Computed values

With DFT-LDA, we obtain for PbGe9 (space group R3m) a density of 5.988 g/cm³, a mean distance to the nearest neighbour of 2.462 Å, a lattice constant a of 4.055 Å, a lattice constant c of 50.30 Å and a mean distance from the Pb site to its 4 nearest neighbours of 2.640 Å.
With PBE+D3(BJ), we obtain for MgO (space group P4/nmm) a density of 2.239 g/cm³, a mean distance to the nearest neighbour of 1.989 Å, a lattice constant a of 3.977 Å, a lattice constant c of 3.779 Å and a mean distance from the Mg site to its 4 nearest neighbours of 1.989 Å. As measured, MgO (periclase, Fm-3m) has a density of 3.58 g/cm³ (298 K).
With GGA-PBE, we obtain for orthorhombic Hf3SnO8 (space group Amm2, #38) a density of 9.461 g/cm³, a mean distance to the nearest neighbour of 2.049 Å, a lattice constant a of 3.573 Å, a lattice constant b of 7.235 Å, a lattice constant c of 10.62 Å and a mean distance from the Sn site to its 4 nearest neighbours of 2.065 Å.
With rVV10, we obtain for trigonal Hg8WSSe6 (space group P3m1, #156) a density of 7.597 g/cm³, a mean distance to the nearest neighbour of 2.650 Å, a lattice constant a of 4.364 Å, a lattice constant c of 30.41 Å and a mean distance from the Hg site to its first shell of neighbours of 2.935 Å.
Calculations on cubic TaNbMo4 (space group F-43m, #216) with GGA-PBEsol yield a density of 10.90 g/cm³, a mean distance to the nearest neighbour of 2.757 Å, a lattice constant a of 7.373 Å and a mean distance from the Mo site to its 6 nearest neighbours of 2.607 Å.
Calculations on tetragonal HfZrSi2O8 (space group P-4m2, #115) with GGA-PBE yield a density of 5.997 g/cm³, a mean distance to the nearest neighbour of 1.881 Å, a lattice constant a of 3.329 Å, a lattice constant c of 11.34 Å and a mean distance from the Si site to its 4 nearest neighbours of 1.814 Å.
With GGA-PBE, we obtain for orthorhombic Ba2SrZrTi2O9 (space group Cmmm, #65) a density of 5.684 g/cm³, a mean distance to the nearest neighbour of 2.165 Å, a lattice constant a of 5.754 Å, a lattice constant b of 17.22 Å and a lattice constant c of 4.087 Å.
Calculations on NbW2TiO8 (space group Cmmm) with GGA-PBE yield a density of 7.729 g/cm³, a mean distance to the nearest neighbour of 1.998 Å, a lattice constant a of 6.795 Å, a lattice constant b of 6.954 Å, a lattice constant c of 5.788 Å and a mean distance from the Ti site to its 6 nearest neighbours of 2.005 Å.
With GGA-PBEsol, we obtain for tetragonal perovskite PbTiO3 a density of 7.997 g/cm³, a mean distance to the nearest neighbour of 1.999 Å and a lattice constant a of 3.875 Å. In experiments on PbTiO3 (P4mm), the density is 7.82 g/cm³ (macedonite, tetragonal perovskite) and a = 3.904, c = 4.152 Å (tetragonal perovskite, 300 K).
With GGA-PBEsol, we obtain for trigonal ZrSiGe2 (space group P3m1, #156) a density of 4.383 g/cm³, a mean distance to the nearest neighbour of 2.480 Å, a lattice constant a of 4.024 Å, a lattice constant c of 7.147 Å and a mean distance from the Zr site to its 4 nearest neighbours of 2.627 Å.
With rev-vdW-DF2, we obtain for Sn4SSe3 (space group Pm) a density of 5.786 g/cm³, a mean distance to the nearest neighbour of 2.737 Å, a lattice constant a of 4.420 Å, a lattice constant b of 4.161 Å, a lattice constant c of 11.61 Å and a β of the conventional cell of 90.00 °.
With GGA-PBEsol, we obtain for cubic Mg3ZnO4 (space group Pm-3m, #221) a density of 4.439 g/cm³, a mean distance to the nearest neighbour of 2.115 Å, a lattice constant a of 4.230 Å and a shortest distance from Zn to another atom of 2.115 Å.
Calculations on Cu3Au-type MnPt3 with GGA-PBEsol yield a density of 18.32 g/cm³, a mean distance to the nearest neighbour of 2.738 Å, a lattice constant a of 3.872 Å and a mean distance from the Mn site to its 12 nearest neighbours of 2.738 Å. In experiments on it, a = 3.9 Å (diffraction).
With DFT-LDA, we obtain for rhombohedral Ge9C (space group R3m, #160) a density of 5.490 g/cm³, a mean distance to the nearest neighbour of 2.294 Å, a lattice constant a of 3.844 Å, a lattice constant c of 47.21 Å and a mean distance from the C site to its 4 nearest neighbours of 2.205 Å.
Calculations on trigonal Fe3Co2Pt (space group P-3m1, #164) with GGA-PBE yield a density of 10.58 g/cm³, a mean distance to the nearest neighbour of 2.479 Å, a lattice constant a of 4.120 Å, a lattice constant c of 5.127 Å and a mean distance from the Pt site to its 8 nearest neighbours of 2.586 Å.
Calculations on ZrSiC2 (space group P63mc) with GGA-PBE yield a density of 4.413 g/cm³, a mean distance to the nearest neighbour of 1.963 Å, a lattice constant a of 3.377 Å, a lattice constant c of 10.92 Å and a mean distance from the Zr site to its 4 nearest neighbours of 2.150 Å.
With GGA-PBEsol, we obtain for rhombohedral MnCoC2O6 (space group R-3, #148) a density of 4.097 g/cm³, a mean distance to the nearest neighbour of 1.456 Å, a lattice constant a of 4.676 Å, a lattice constant c of 15.02 Å and a mean distance from the Co site to its 6 nearest neighbours of 2.086 Å.
Calculations on orthorhombic Cr3Si4As2 (space group C222, #21) with GGA-PBEsol yield a density of 6.088 g/cm³, a mean distance to the nearest neighbour of 2.484 Å, a lattice constant a of 4.493 Å, a lattice constant b of 7.778 Å, a lattice constant c of 6.526 Å and a mean distance from the Cr site to its 10 nearest neighbours of 2.569 Å.
Calculations on zinc blende ZnS (-1.6% [110] uniaxial strain) with GGA-PBE yield a density of 4.023 g/cm³, a mean distance to the nearest neighbour of 2.352 Å, a shortest distance from Zn to its first shell of neighbours of 2.352 Å, a longest distance from Zn to its first shell of neighbours of 2.359 Å and a mean transverse strain of 0.460 %. In the lab, unstrained ZnS (sphalerite, F-43m) shows a density of 4.09 g/cm³.
With GGA-PBEsol, we obtain for tetragonal CSi7 (space group I-42m, #121) a density of 2.537 g/cm³, a mean distance to the nearest neighbour of 2.090 Å, a lattice constant a of 5.169 Å, a lattice constant c of 10.22 Å and a mean distance from the C site to its 4 nearest neighbours of 1.937 Å.
With r²SCAN, we obtain for monoclinic LuCN (space group C2/m, #12) a density of 8.495 g/cm³, a mean distance to the nearest neighbour of 1.681 Å, a lattice constant a of 6.371 Å, a lattice constant b of 3.635 Å, a lattice constant c of 6.801 Å and a β of the conventional cell of 93.90 °.
Calculations on rhombohedral PbSrZr2O6 (space group R3m, #160) with GGA-PBEsol yield a density of 6.626 g/cm³, a mean distance to the nearest neighbour of 2.132 Å, a lattice constant a of 5.850 Å, a lattice constant c of 14.54 Å and a mean distance from the Sr site to its 3 nearest neighbours of 2.606 Å.
With GGA-PBEsol, we obtain for hexagonal MnSb (space group P63/mmc, #194) a density of 7.810 g/cm³, a mean distance to the nearest neighbour of 2.676 Å, a lattice constant a of 3.990 Å, a lattice constant c of 5.451 Å and a mean distance from the Sb site to its 6 nearest neighbours of 2.676 Å. Measurements on MnSb (P63/mmc) find a density of 6.86 g/cm³ (NiAs type) and a = 4.12, c = 5.784 Å (NiAs type).
With r²SCAN, we obtain for hexagonal PbZrSe3 (space group P63/mmc, #194) a density of 6.461 g/cm³, a mean distance to the nearest neighbour of 2.842 Å, a lattice constant a of 7.038 Å, a lattice constant c of 6.415 Å and a mean distance from the Pb site to its 12 nearest neighbours of 3.631 Å.
Calculations on monoclinic NiPdGe2Co4O8 (space group C2/m, #12) with GGA-PBE yield a density of 6.703 g/cm³, a mean distance to the nearest neighbour of 1.931 Å, a lattice constant a of 9.696 Å, a lattice constant b of 5.702 Å, a lattice constant c of 6.860 Å and a β of the conventional cell of 118.3 °.
Calculations on rhombohedral Sb3Ga2PAs4 (space group R3m, #160) with GGA-PBEsol (remark: doubtful: the cells may differ in a second way, such as a distortion that only some of them made, so their differences needn't come from the stated change) yield a density of 5.862 g/cm³, a mean distance to the nearest neighbour of 2.592 Å, a lattice constant a of 4.020 Å, a lattice constant c of 50.73 Å and a mean distance from the Sb site to its 4 nearest neighbours of 2.803 Å.
With GGA-PBE, we obtain for monoclinic Na2VAlO4 (space group C2/m, #12) (ferromagnetic (010) planes stacked antiferromagnetically) a density of 3.816 g/cm³ and a mean distance to the nearest neighbour of 2.072 Å.
With r²SCAN, we obtain for A15 Nb3Ga a density of 8.414 g/cm³, a mean distance to the nearest neighbour of 2.657 Å, a lattice constant a of 5.162 Å and a mean distance from the Nb site to its 14 nearest neighbours of 2.999 Å. When Nb3Ga (Pm-3n) is measured, a = 5.165 Å (A15).
Calculations on hexagonal Fe6GaBi (space group P-6m2, #187) with GGA-PBE yield a density of 9.220 g/cm³, a mean distance to the nearest neighbour of 2.549 Å, a lattice constant a of 5.452 Å, a lattice constant c of 4.295 Å and a mean distance from the Fe site to its 12 nearest neighbours of 2.683 Å.
With GGA-PBEsol, we obtain for cubic Pt3Al (space group Pm-3m, #221) a density of 17.50 g/cm³, a mean distance to the nearest neighbour of 2.738 Å, a lattice constant a of 3.873 Å and a mean distance from the Al site to its 12 nearest neighbours of 2.738 Å. As measured, Pt3Al (Pm-3m) has a = 3.876 Å (Cu3Au type). As measured, Pt3Al (phase not stated) has a density of 17.453 g/cm³ (X-ray).
Calculations on Fe2H3P3O9 (space group P63/m) with GGA-PBE (remark: not the ground state) yield a density of 2.633 g/cm³, a mean distance to the nearest neighbour of 1.542 Å, a lattice constant a of 8.269 Å, a lattice constant c of 7.490 Å and a mean distance from the Fe site to its 6 nearest neighbours of 2.043 Å. In experiments on Fe2H3P3O9 (P63/m), a = 8.037, c = 7.352 Å (diffraction).
Calculations on ScGaAl2N4 (space group Pm) with r²SCAN yield a density of 4.019 g/cm³, a mean distance to the nearest neighbour of 1.916 Å, a lattice constant a of 5.151 Å, a lattice constant b of 3.220 Å, a lattice constant c of 5.597 Å and a β of the conventional cell of 90.18 °.